Simulation summary

[DFT (r2SCAN)] CoNiAl2 (P21), -1% uniaxial strain along [100]: near-Fermi-level density of states (DOS, window half-width ≈ 0.2 eV) = 0.729 states/eV per atom, strain energy per atom = 0.892 meV per atom, uniaxial stress σ (positive in tension) = -2.497 GPa
[MACE-MPA-0 (machine-learned potential)] W6RhPt (#123), (001) plane strained biaxially by -2%: mean atomic volume = 15.4 Å^3/atom
[SevenNet-0 (machine-learned potential)] ordered PbZr0.5Ti0.5O3 (#25), -1.5% uniaxial strain parallel to [100]: mean atomic volume = 14.5 Å^3/atom
[DFT-LDA] InGa5N5Sb (P3m1): calculated energy band gap = 0.00 eV
[DFT (PBE)] B2 CoFe (Pm-3m), -1% uniaxial strain along [110]: density ρ = 8.341 g/cm3, mean nearest-neighbour distance = 2.450 Å, shortest Fe nearest-neighbour distance = 2.450 Å, longest Fe–X distance (X = first-shell neighbor) = 2.465 Å, mean transverse normal strain = 0.298 % [observed: unstrained CoFe (wairauite, Pm-3m): density 8.2 g/cm³]
[DFT (PBEsol)] cubic perovskite CsHgF3, (001) plane strained biaxially by -1.2%: density ρ = 6.851 g/cm3, mean nearest-neighbour distance = 2.459 Å, shortest Cs nearest-neighbour distance = 3.199 Å, longest Cs–X distance (X = first-shell neighbor) = 3.235 Å, ε_zz (z normal to the (001) plane) = 0.997 %
[DFT (PBEsol)] Ni2Cu (#139), (001) plane strained biaxially by +1%: magnetization M = 0.31 μB/atom
[DFT (r2SCAN)] ordered WGe0.5Si1.5 (#6), -3% uniaxial strain parallel to [001]: near-Fermi-level density of states (DOS, window half-width ≈ 0.4 eV) = 0.121 states/eV per atom, strain energy per atom = 19.76 meV per atom, uniaxial stress σ (positive in tension) = -15.73 GPa
[HSE06@PBE] ordered Ge0.5Si0.5O2 (#5), under uniaxial strain of -1.5% in the [001] direction, other dimensions fixed: calculated E_g (direct) = 6.115 eV
[GLLB-SC] In2AlN3 (#164): electron effective mass = 0.16 m_0
[DFT (PBE)] Hf2ZrS6, freestanding sheet, biaxial in-plane strain ε = -1% (remark: doubtful): electron effective mass = 0.42 m_0
[RPBE] ordered Hf0.5Zr0.5Se1.5Te0.5, freestanding sheet, biaxial in-plane strain ε = -0.5% (remark: doubtful): near-Fermi-level density of states (DOS, window half-width ≈ 0.2 eV) = 0.143 states/eV per atom
[PET-OMat-S+D3(BJ) (machine-learned potential)] BeGa2O4 (#11), (001) plane strained biaxially by +2.4% (remark: without LO-TO splitting): ω_max(Γ) = 819 1/cm
[MACE-MPA-0 (machine-learned potential)] 2H-Si0.5Ge0.5, (0001) in-plane biaxial strain of +3.6%, no out-of-plane cell relaxation: minimum optical phonon frequency ω_min at the Γ point (imaginary modes negative) = 89.58 1/cm
[DFT (PBEsol)] ordered Si2.5Ge0.5C2 (#8): lattice parameter along the a axis = 10.79 Å, cell parameter along the b axis = 3.159 Å, lattice parameter c = 8.025 Å, density ρ = 3.627 g/cm3, mean nearest-neighbour distance = 1.941 Å, interaxial angle β in the conventional cell = 119.1 deg
[RPBE] α-germanium monotelluride (#160), +2.4% uniaxial strain parallel to [0001]: strain energy per atom = 0.661 meV per atom, uniaxial stress σ (positive in tension) = 0.423 GPa
[LDA (VWN)] Janus SnSSe (#156), (0001) plane strained biaxially by +0.75% (remark: doubtful): orientationally averaged effective hole mass (harmonic average) = 0.643 m_0
[DFT (r2SCAN)] ordered W0.5Mo0.5O3 (#7), applied [001]–[010] shear of +1.2%: mean nearest-neighbour distance = 1.789 Å, shortest O nearest-neighbour distance = 1.728 Å, longest O–X distance (X = first-shell neighbor) = 1.915 Å
[DFT (r2SCAN)] MgCdZn4O6 (#10), (001) plane strained biaxially by +0.8%: calculated E_g (direct) = 1.617 eV
[GW (G0W0@PBE)] ordered W0.5Mo0.5Se2 (#187), at p = 4.5 GPa: calculated energy band gap = 0.94 eV [observed: W0.5Mo0.5Se2 (monolayer, P63/mmc): optical gap 1.65 eV (monolayer, 12 K, photoluminescence)]
[DFT-LDA] HfSn2SiO8 (Cmm2), -2.25% uniaxial strain along [010], other dimensions held: electron effective mass = 0.33 m_0
[SevenNet-l3i5 (machine-learned potential)] Pb2HfSnO6 (#160): bulk modulus B_0 = 119 GPa
[MACE-MPA-0 (machine-learned potential)] BaSnO2Se (#123): heat of formation = -1.55 eV atom⁻¹
[WC] Hg6S5Se (#156): mean atomic volume = 26.3 Å^3/atom
[GFN1-xTB (tight binding)] ordered In0.75Ga0.25N (#156), (0001) plane strained biaxially by +1%: strain energy per atom = 1.407 meV per atom, direction-averaged in-plane stress σ_ip (positive for tension) = 1.383 GPa
[DFT (PBEsol)] Cd2HgS2Se (#44): Debye temperature from elastic constants = 186.0 K
[DFT-LDA] rock-salt zinc telluride: near-Fermi-level density of states (DOS, window half-width ≈ 0.2 eV) = 0.492 states/eV per atom, average v_F = 6.819 10⁵ m/s
[DFT (r2SCAN)] ordered Ga0.4Al0.6Sb0.8As0.2 (#44): density ρ = 4.662 g/cm3, mean nearest-neighbour distance = 2.613 Å, lattice parameter along the a axis = 4.293 Å, cell parameter along the b axis = 4.295 Å, lattice parameter c = 30.23 Å, average Sb-site bond length (4 nearest neighbors) = 2.651 Å
[DFT (PBEsol)] KOs2S6 (Fd-3m): calculated energy band gap = 0.00 eV
[DFT (PBEsol)] CsAu (Pm-3m): orientationally averaged effective hole mass (harmonic average) = 0.142 m_0
[r2SCAN+rVV10] KLaTi2O6 (#121): calculated energy band gap = 2.27 eV
[PET-OMAD-S (machine-learned potential)] TaNbVN3 (#156), +1% uniaxial strain parallel to [1-100]: strain energy per atom = 1.555 meV per atom, uniaxial stress σ (positive in tension) = 4.900 GPa